Computed values

titanium(III) nitride
functional: DFT (PBE)
N(E$_{F}$): 0.432 states/eV per atom
mean magnitude of the group velocity on the Fermi surface: 6.998 10⁵ m/s
G$_{H}$: 189.8 GPa
E$_{Hill}$: 464.0 GPa
elastic tensor component C$_{11}$: 585.3 GPa
elastic tensor component C$_{12}$: 125.7 GPa
measured: shear modulus 192 GPa (cubic), Young's modulus 350 GPa, C11 625 GPa (cubic), C12 165 GPa (cubic)

GeSiS2Se2 (P1), P1 order with 58% unlike pairs
functional: PBE+D3
effective mass of electrons: 0.81 m₀

ordered Al$_{0.5}$In$_{0.5}$N (P$\bar{4}$m2, No. 115)
functional: DFT (PBE)
effective mass of electrons: 0.15 m₀

ordered Bi$_{2}$Se$_{0.75}$Te$_{0.25}$ (P3m1, No. 156)
functional: rVV10
DOS within ~0.4 eV of E$_{F}$: 0.532 states/eV per atom

InGaPAs (P3m1, No. 156), uniaxial [0001] strain of -2%
functional: DFT (PBE)
strain energy: 3.910 meV per atom
stress along the uniaxial loading direction (positive for tension): -2.455 GPa

TlGaSb$_{2}$ (P$\bar{4}$m2, No. 115)
functional: vdW-DF-cx
E$_{f}$: 0.06 eV/atom

TaMoSe$_{3}$Te (P3m1, No. 156)
functional: DFT (PBE)
DOS within ~0.2 eV of E$_{F}$: 0.629 states/eV per atom

delafossite CuScO2 (R-3m)
functional: MACE-MPA-0 (machine-learned potential)
mean atomic volume: 13.1 Å³/atom
measured: volume 12.75 Å³/atom (diffraction)

Cs2NaCoF6 (R-3m), -0.5% biaxial strain in the (0001) plane
functional: r2SCAN+rVV10
magnetic moment: 0.40 μ_B/atom

InGa3O6 (Cm), +3.6% biaxial strain in the (100) plane, other dimensions held
functional: DFT (PBE)
effective mass of electrons: 0.15 m₀

ordered Cd$_{0.75}$Zn$_{0.25}$S (P$\bar{4}$3m, No. 215), (001) in-plane biaxial strain of -1%
functional: Stillinger-Weber (force field)
strain energy: 1.666 meV per atom
half-trace of the in-plane stress tensor (compression negative): -1.157 GPa

demicheleite-(Br) (BiSBr) (Pnma), -4.5% biaxial strain in the (100) plane
functional: PET-OMAD-S+D3(BJ) (machine-learned potential)
strain energy: 27.36 meV per atom
half-trace of the in-plane stress tensor (compression negative): -4.374 GPa